| compound | symmetry | system | method | remark | result | expt. |
|---|---|---|---|---|---|---|
| rutile SnO2 | P42/mnm, tetragonal | (001) in-plane biaxial strain of -0.8% | PBEsol | - | mean electron mass 0.17 m_e | unstrained SnO2 (P42/mnm): electron mass = 0.3 m_e (density-of-states) |
| rock-salt ScAs | Fm-3m | +2.4% biaxial strain in the (001) plane, other dimensions held | PBE | - | density of states within about 0.2 eV of the Fermi level 0.136 states/eV per atom; Drude plasma energy (mean over directions) 2.871 eV; Drude plasma energy (in the basal plane) 2.824 eV; Drude plasma energy (along c) 2.963 eV; resistivity times mean free path, ρλ (mean over directions) 42.29 10⁻¹⁶ Ω m²; resistivity times mean free path, ρλ (in the basal plane) 43.50 10⁻¹⁶ Ω m² | - |
| InGaAl2P4 | P-42m, tetragonal | - | PBEsol | - | volume 21 Å³/atom | - |
| WMoN | I-4m2, tetragonal | using the TiMoN cell parameters | PBE | - | density of states within about 0.2 eV of the Fermi level 0.635 states/eV per atom | - |
| InAl2SbAs2 | I-4m2, tetragonal | - | PBEsol | doubtful | mean electronic relative permittivity 12.72; long-wavelength refractive index (mean over directions) 3.567 | - |
| B1 MgSe | - | - | GW (G0W0@LDA) | - | theoretical band gap 2.7 eV | MgSe (zincblende, F-43m): band gap = 4.0 eV |
| KAg3Br4 | Pm-3m, cubic | - | PET-OMAD-S (machine-learned potential) | - | elastic Debye temperature 157.9 K | - |
| ordered W0.5Mo0.5 | Cmmm, orthorhombic | - | r²SCAN | - | density of states within about 0.2 eV of the Fermi level 0.483 states/eV per atom; mean Fermi velocity 8.201 10⁵ m/s; Drude plasma energy (mean over directions) 7.931 eV; resistivity times mean free path, ρλ (mean over directions) 7.449 10⁻¹⁶ Ω m² | - |
| NaCl-type LiI | - | - | PBEsol | - | theoretical smallest direct gap 4.360 eV | band gap = 6.1 eV (rock salt, mostly low-temperature values) |
| ordered Mg0.75Zn0.25O | I4/mmm, tetragonal | (001) in-plane biaxial strain of +2.4% | PBEsol | - | transverse speed of sound in a polycrystal 4.781 km/s; elastic Debye temperature 737.6 K | - |
| PbCdSe2 | R-3m, rhombohedral | - | PBEsol | - | energy of formation -0.5 eV/atom | - |
| Tl2SiF6 | Fm-3m, cubic | - | r²SCAN | - | mean electron mass 0.54 m_e | - |
| rhombohedral Sb | R-3m | - | PBE | - | volume 32 Å³/atom | volume = 29.96 Å³/atom (4 K, diffraction) |
| zinc-blende BeSe | - | - | LDA | - | shear modulus (Hill average) 56.14 GPa; Young's modulus (Hill average) 137.6 GPa; elastic constant C11 137.3 GPa; elastic constant C12 56.84 GPa; elastic constant C44 70.17 GPa | - |
| Ti2RhCu | P4mm, tetragonal | - | PBEsol | - | elastic constant C33 223.1 GPa; elastic constant C44 94.53 GPa; Drude plasma energy (mean over directions) 3.609 eV; Drude plasma energy (in the basal plane) 3.683 eV; Drude plasma energy (along c) 3.457 eV; resistivity times mean free path, ρλ (mean over directions) 11.73 10⁻¹⁶ Ω m² | - |
| RhAgCu2 | P4/mmm, tetragonal | using the NiAgCu2 cell parameters | PBEsol | doubtful: the k-mesh, or the interpolation on it, may be too coarse | phonon-limited resistivity at 300 K 8 μΩ cm | - |
| MgO | - | +1.12% shear, axes [001] and [110] | PBE+D3(BJ) | - | theoretical band gap 4.4 eV | unstrained MgO (Fm-3m): band gap = 7.6 eV |
| LaB6 | Pm-3m, cubic | - | PBEsol | - | phonon-limited resistivity at 300 K 7 μΩ cm | resistivity = 8.9 μΩ cm (CaB6-type cubic, 300 K, resistivity) |
| TaHfC2 | P-3m1, trigonal | using the TaNbC2 cell parameters | r²SCAN | - | resistivity from phonons at 300 K (in the basal plane) 29.71 μΩ cm; resistivity from phonons at 300 K (along c) 21.41 μΩ cm; electron-phonon coupling constant λ 0.662; electrons' mean free path at 300 K 5.184 nm | - |
| beta-Mg2Si | - | (001) in-plane biaxial strain of -2.25% | PBEsol+D3(BJ) | doubtful: the gap is so narrow that the bands may be crossed or inverted | theoretical band gap 0.0 eV | unstrained Mg2Si (Fm-3m): band gap = 0.77 eV (extrapolated to 0 K) |
| body-centered tetragonal In | - | - | r²SCAN | - | density of states within about 0.2 eV of the Fermi level 0.427 states/eV per atom; mean Fermi velocity 15.77 10⁵ m/s; Drude plasma energy (mean over directions) 10.90 eV; Drude plasma energy (in the basal plane) 11.15 eV; Drude plasma energy (along c) 10.40 eV; resistivity times mean free path, ρλ (mean over directions) 7.029 10⁻¹⁶ Ω m² | plasma energy = 10.9 eV (unrestricted Drude plus two-Lorentz fit) |
| MgZnSSe | P3m1, trigonal | under an applied pressure of 1.5 GPa | PBEsol | - | change in volume -2.347 % | - |
| AlBN2 | R3m, rhombohedral | - | PBEsol | - | volume 8 Å³/atom | - |
| TiSi3C4 | P-4m2, tetragonal | - | PBEsol | - | mean electron mass 0.37 m_e | - |